Simulation summary

Crystal	Space group	Method	Elastic constant C33 [GPa]	Elastic constant C44 [GPa]	Elastic constant C66 [GPa]	experiment
NaCl-type YbP	-	vdW-DF-cx	189	25.5	25.5	C44 62 GPa (NaCl structure, single crystal, Brillouin scattering)
Ta4AlC3	P63/mmc	PBE+D3	394	190	151	-
rutile GeO2	-	B3LYP	568	146	243	C33 599.4 GPa (single crystal, ultrasonics), C44 161.5 GPa (rutile structure, 298 K), C66 258.4 GPa (rutile structure, 298 K)
YbAgGe	P-62m, hexagonal	RPBE	81.2	42.6	25.6	C33 39.7 GPa (hexagonal, single crystal, 4.2 K, zero field, ultrasonic phase comparison), C44 34.4 GPa (hexagonal, single crystal, 4.2 K, zero field, ultrasonic phase comparison), C66 25 GPa (hexagonal, single crystal, 4.2 K, zero field, ultrasonic phase comparison)
hexagonal La2O3	P-3m1	LDA	138	70.2	46.0	-
Si	-	BLYP	145	74.8	74.8	C33 166.1 GPa (single crystal, sample axes, axes 1 and 2 not cube axes, laser ultrasonics group velocity), C44 79.6 GPa (single crystal, 298 K, adiabatic)
La2Zr2O7 pyrochlore	-	PBE+D3	270	88.5	88.5	-
LiAlSi2O6	C2/c, monoclinic	r2SCANh	293	106	85.7	-
rock-salt SrSe	Fm-3m, cubic	LAK	106	23.7	23.7	-
dolomite CaMg(CO3)2	R-3	LAK	122	43.6	72.9	C33 113 GPa (dolomite, 298 K), C44 39.8 GPa (ultrasonic)
normal spinel MgAl2O4	-	r2SCANh	290	158	158	C44 157.58 GPa (spinel, single crystal, 298 K)
mullite-type Bi2Ga4O9	-	r2SCAN0	241	74.8	84.5	-
PrRu4P12	Im-3	revPBE+D3	331	109	109	-
ThMn12-type TiBe12	-	SCAN	287	130	120	-
RbCaF3	Pm-3m	rVV10	118	20.1	20.1	-
PrAlO3	R-3c	r2SCANh	442	132	118	-
CaSnO3	Pnma	HSE06	271	82.5	100	-
rutile NiF2	P42/mnm	r2SCAN0	235	48.4	109	C33 220.8 GPa (300 K, ultrasonic pulse superposition), C44 46.5 GPa (300 K, ultrasonic pulse superposition), C66 99.4 GPa (300 K, ultrasonic pulse superposition)
corundum-type V2O3	R-3c, rhombohedral	revPBE+D3	354	137	85.4	C33 332 GPa (trigonal, single crystal, 293 K, ultrasonic), C44 80 GPa (trigonal, single crystal, 293 K, ultrasonic)
Ag	Fm-3m	optB86b-vdW	129	48.1	48.1	C44 46.1 GPa
GdAl2	Fd-3m	HSE06	177	62.8	62.8	C44 64.61 GPa (4 K, measured elastic constants)
PdCrO2	R-3m	B3LYP	521	54.5	80.6	-
Ba	Im-3m, cubic	HSE06	11.3	10.1	10.1	C44 9.5 GPa (300 K, inelastic neutron scattering)
orthorhombic LaGaO3	Pnma, orthorhombic	B3LYP	305	97.8	106	-
cubic CdS	F-43m, cubic	PBE0	74.1	27.5	27.5	-
alpha-GaAsO4	-	r2SCAN+rVV10	109	27.3	15.8	C33 103.5 GPa (single crystal, Brillouin spectroscopy), C44 30.7 GPa (single crystal, Brillouin spectroscopy), C66 19.12 GPa (single crystal, Brillouin spectroscopy)
gillespite I (BaFeSi4O10)	-	PBEsol	93.1	18.1	42.2	-
Pb5Ge3O11	P3, trigonal	MS2	83.3	18.7	19.7	C33 93 GPa (298 K, ultrasonic pulse superposition), C44 22.3 GPa (298 K, ultrasonic), C66 21.3 GPa (298 K, ultrasonic pulse superposition)
Bi2ZnB2O7	Pba2, orthorhombic	HSEsol	188	61.9	51.2	-
wolframite InNbO4	-	BLYP	256	63.5	37.9	-
Cu	-	vdW-DF2	126	48.3	48.3	C44 75.4 GPa (cubic, single crystal, 298 K), C66 75.2 GPa (single crystal)
Ti3SiC2	P63/mmc	r2SCAN+rVV10	380	162	148	-